formula  symmetry  case  theory  result  measured
trigonal IrAg2CuAl4  P3m1  +1% biaxial strain in the (0001) plane  HSE06 hybrid DFT  computed band gap E_g 0.00 eV  -
hexagonal SbF3  P6_3/mmc  -  DFT-LDA  volume per atom 11.6 A^3/atom  SbF3 (Ama2): volume 16.76 Å³/atom (diffraction)
trigonal ordered Cs0.5K0.5GeSb  P3m1  -  PET-OMat-S (machine-learned potential)  bulk modulus 23 GPa  -
rhombohedral VWZr2C4  R-3m  on the lattice of VWTi2C4  DFT (PBEsol)  N(E) within ~0.2 eV of E_F 0.326 states/eV per atom  -
trigonal Fe3CoPdMn  P3m1  at 5 GPa  HSE06 hybrid DFT  volume per atom 13.0 A^3/atom  -
orthorhombic CoCu5Pd3  Imm2  -  r2SCAN meta-GGA  net magnetic moment μ 0.28 Bohr magnetons per atom  -
trigonal CsPdO6Br  P312  -  PBEsol+DMFT  max. long-lived d moment (PM state) 0.023 μ_B; maximum equal-time d-shell moment 1.124 μ_B  -
tetragonal LiO4Cl  P4_2/nmc  -  DFT (PBEsol)  electron band mass 0.72 m₀  -